DFT-r2SCAN predicts that CaMgF4 (C2/c, no. 15) has a formation energy of -4.00 eV per atom. r²SCAN+rVV10 predicts that a RbLiZn2O3(1 0 0) slab (P42/mnm, no. 136) has a specific surface energy of 0.77 J/m^2. r²SCAN+rVV10 gives a Sr3HgO(1 1 0) slab (Pm-3m, no. 221) a specific surface energy of 0.62 J/m^2. r²SCAN+rVV10 gives a Zr4Zn2N(1 1 1) slab (Fd-3m, no. 227) a specific surface energy of 2.10 J/m^2. Measurements on LaScO3 (Pnma) find a band gap of 6.0 eV (onset of optical conductivity). Measurements on LaScO3 (perovskite, Pnma) find a density of 5.786 g/cm³ (from unit-cell volume). DFT-HSE06 gives LaScO3 (R-3c, no. 167) a theoretical lowest direct bandgap of 5.85 eV, a density ρ of 5.82 g/cm3 and a formation energy with respect to competing phases of 25 meV atom⁻¹. r²SCAN, without spin-orbit coupling, averaged at 300 K gives thortveitite-type Sc2Ge2O7 an average hole effective mass of 6.56 m_0. Measurements on AgCuS (room-temperature orthorhombic (beta), Cmc21) find a band gap of 0.9 eV (optical diffuse reflectance). DFT-HSE06 predicts that AgCuS (Cmcm, no. 63) has a theoretical lowest direct bandgap of 1.02 eV and a theoretical band gap with SOC of 1.03 eV. DFT-HSE06 predicts that SrCa2P2 (Pnma, no. 62) has a theoretical band gap Eg of 1.73 eV. DFT-r2SCAN gives the (100) surface of TiNb5C4 (C2/m) (remark: on (100), next to Nb) a dissociative chemisorption energy of H2 with fragments on neighbouring sites at the r²SCAN level of -2.02 eV. r²SCAN+rVV10 gives a Mg2HgTe3(0 1 0) slab (Cc, no. 9) (atoms: as cut) an ionization potential (semilocal DFT) of 5.27 eV and a depth of the conduction band minimum below the vacuum level in semilocal DFT of 3.55 eV. DFT-r2SCAN gives a Ti6Pd7Al16(1 0 0) slab (Fm-3m, no. 225) a work function Φ of 4.48 eV. the study of doping limits (r²SCAN, against HSE06's band edges) gives Ag2InGaTe4 (I-4, no. 82) an n-type Fermi-level pinning position below the conduction band edge of 0.14 eV, a p-type Fermi-level pinning energy above the valence-band maximum of -0.15 eV and a lesser of the p-type doping limit above EV and the n-type doping limit below EC of -0.15 eV. r²SCAN+rVV10 with independent particles and HSE06's gap, at long wavelengths gives BaC2O2N2 (R-3c) (gap: HSE06, wavelength: 589, thickness: 500) an index of refraction n(λ → ∞) at the independent-particle level of 1.79 and an independent-particle birefringence Δn in the long-wavelength limit of 0.289. r²SCAN+D4 gives BiSb7Te12 (C2/m, no. 12) a density ρ of 6.44 g/cm3 and a formation energy with respect to competing phases of -3 meV atom⁻¹. DFT-r2SCAN gives an In6WO12(0001) slab (R-3, no. 148) a depth of the conduction band minimum below the vacuum level in semilocal DFT of 4.59 eV and an ionization potential (semilocal DFT) of 7.30 eV. DFT-HSE06 gives ZnGeAsP (I212121) a theoretical lowest direct bandgap of 1.67 eV and a theoretical band gap with SOC of 1.58 eV. DFT-r2SCAN gives BeCdSn2P4 (I-4, no. 82) a density ρ of 4.44 g/cm3, a formation energy with respect to competing phases of 28 meV atom⁻¹ and an E_coh per atom of 3.33 eV per atom. DFT-r2SCAN predicts that MoNiP2 (P63/mmc, no. 194) has a K0 of 200 GPa. DFT-r2SCAN gives Bi2FeAlO6 (Pc, no. 7) a mean atomic volume of 12.6 A^3/atom. r²SCAN, against HSE06's band edges predicts that a Bi-on-S substitution in CuBe2GaS4 (I-42m, no. 121) has a donor CTL below the CB minimum of 2.44 eV, an acceptor level above the VBM of 2.02 eV and a depth ΔE of the deepest defect level from the closer of Ec and Ev of 1.39 eV. DFT-r2SCAN gives BaTm2O4 (Cmcm, no. 63) a density ρ of 8.46 g/cm3 and a formation energy with respect to competing phases of 46 meV atom⁻¹. DFT-r2SCAN gives an Y5Hf3N8(01-12) slab (R-3m, no. 166) (remark: on the Y3HfN4 side of (01−12), next to N and Y) a H2 dissociation barrier relative to the adsorbed molecule at the r2SCAN level of 0.36 eV, an activation barrier Ea for dissociative adsorption of H2(g) calculated with the r2SCAN functional of 0.253 eV, a dissociative chemisorption energy of H2 with fragments on neighbouring sites at the r²SCAN level of -0.10 eV and a H2 dissociation TS energy (r2SCAN) of 0.25 eV. DFT-HSE06 predicts that AsPO5 (P212121, no. 19) has a theoretical band gap Eg of 4.50 eV. Experimentally, Tm (P63/mmc) has a volume of 30.27 Å³/atom (diffraction). r²SCAN+rVV10 predicts that hcp Tm (P63/mmc, no. 194) (without spin polarization) has a mean atomic volume of 29.7 A^3/atom. r²SCAN+rVV10 predicts that GeMo31S64 (P-6m2, no. 187) has a net magnetization of 0.00 Bohr magnetons per atom. DFT-r2SCAN gives Y6CoBi2 (P-62m, no. 189) a maximum on-site magnetic moment of 1.34 μ_B, a magnetisation μ0M of 0.16 T and a modulus of the electron spin polarization P(EF) of 35 %. r²SCAN+rVV10 gives Ce2CdSb4 (P-4m2, no. 115) a density ρ of 7.17 g/cm3, a formation energy with respect to competing phases of 2 meV atom⁻¹, an E_coh per atom of 3.88 eV per atom and a density of states at the Fermi energy of 0.54 per eV per atom. DFT-r2SCAN gives BaGa2B2O7 (Cmcm) an ion-clamped dielectric constant (r²SCAN) of 3.04. the study of a defect (r²SCAN, against HSE06's band edges) gives interstitial O in scheelite ScVO4 a ΔHf of the defect at EF = E_VBM + Eg/2 in its most favorable growth limit of 3.22 eV and a midgap interstitial formation energy E_form relative to the elemental phase of 2.12 eV. r²SCAN+U+rVV10 gives Ba2MnI6 (P21/c, no. 14) a formation energy of -1.68 eV per atom. DFT-r2SCAN predicts that Hf12TiN7 (R-3, no. 148) has a density ρ of 12.83 g/cm3, a formation energy with respect to competing phases of 114 meV atom⁻¹, an E_coh per atom of 7.04 eV per atom and a density of states at the Fermi energy of 0.56 per eV per atom. G0W0 from r²SCAN, before the exciton gives Ti(NO3)4 (P21/c, no. 14) a one-shot GW bandgap before subtracting the exciton binding energy of 6.10 eV.